Computed values

DFT (PBEsol) gives Fe1 Ge1 H6 O6 (P1, no. 1) a mean atomic volume of 7 Å³ per atom.
Experiment gives SiC (F-43m) a C44 of 256 GPa (zinc blende (3C, beta), quoted earlier experiment). r2SCANh predicts that 3C-silicon carbide has an elastic constant C<sub>33</sub> of 422 GPa, an elastic constant C<sub>44</sub> of 266 GPa and an elastic constant C<sub>66</sub> of 266 GPa.
In the lab, CuBr (F-43m) shows a refractive index of 2.12 (cubic). HSEsol gives γ-cuprous bromide (F-43m, no. 216) (remark: of the electrons alone, at long wavelengths) an optical refractive index of 2.09 and a birefringence of 0.000.
As measured, Bi2S3 (Pnma) has a bulk modulus of 36.6 GPa (pressure-volume equation of state). AM05 gives orthorhombic bismuth trisulfide a bulk modulus of 27 GPa.
r2SCAN+rVV10 gives garnet-type Co<sub>3</sub>Al<sub>2</sub>Si<sub>3</sub>O<sub>12</sub> an elastic constant C<sub>33</sub> of 327 GPa, an elastic constant C<sub>44</sub> of 95.1 GPa and an elastic constant C<sub>66</sub> of 95.1 GPa.
r2SCANh gives marcasite-type FeSe2 (Pnnm) a spin magnetic moment of Fe of 0.00 Bohr magnetons.
In experiments on HgSO4 (Pmn21), a = 6.581, b = 4.785, c = 4.821 Å (diffraction, on the paper's own axes). DFT (LDA) predicts that mercuric sulfate (Pmn2<sub>1</sub>, no. 31) has a cell length a of 6.525 Å, a unit cell dimension b of 4.704 Å and a lattice parameter c of 4.760 Å.
Measurements on WC (P-6m2) find a = 2.906, c = 2.839 Å (α, hexagonal). vdW-DF3-opt2 predicts that hexagonal WC (P-6m2) has a cell length a of 2.911 Å and a lattice parameter c of 2.840 Å.
As measured, Ta5Si3 (I4/mcm) has a = 6.516, c = 11.873 Å (α, Cr5B3 type). rVV10 gives α-Ta5Si3 (I4/mcm) a cell length a of 6.579 Å and a lattice parameter c of 11.990 Å.
Experiment gives Na3Si17 (Fd-3m) a Debye temperature of 575 K (type-II clathrate, calorimetric, heat capacity). PBE+D3 gives type-II clathrate Na<sub>3</sub>Si<sub>17</sub> a longitudinal velocity of sound of 7.80 km s⁻¹, a transverse sound velocity v<sub>t</sub> of 4.40 km s⁻¹ and a Debye temperature T<sub>D</sub> of 541 K.
As measured, KMgF3 (Pm-3m) has a highest zone-centre phonon of 457 cm⁻¹ (at room temperature, by far-infrared reflectivity, on a single crystal). PBEsol, harmonic, on the crystal relaxed again in that gives perovskite KMgF3 (Pm-3m) (remark: without LO-TO splitting) a top zone-centre optical mode of 461 1/cm.
vdW-DF2 predicts that Ti<sub>2</sub>GeC MAX phase (P6<sub>3</sub>/mmc, no. 194) has a mean atomic volume of 14 Å³ per atom.
Measurements on TbVO4 (I41/amd) find a bulk modulus of 122 GPa (zircon, powder, 300 K, high-pressure synchrotron XRD). SCAN predicts that terbium vanadate (I4<sub>1</sub>/amd, no. 141) has a bulk modulus of 148 GPa.
When CaIrO3 (Cmcm) is measured, the volume is 11.30 Å³/atom (100 K, diffraction). r2SCAN+D4 predicts that CaIrO3 (Cmcm) has a mean atomic volume of 11 Å³ per atom.
In experiments on Ba1 O8 Se1 V2 (Pnma), the volume is 14.02 Å³/atom (296 K, diffraction). r2SCAN+D4 gives Ba1 O8 Se1 V2 (Pnma, no. 62) a mean atomic volume of 14 Å³ per atom.
LAK gives Cs1 Te3 Tm1 Zn1 (Cmcm, no. 63) (geometry optimized at the r²SCAN+rVV10 level) (remark: 4f levels left out) a theoretical energy gap of 1.8 eV.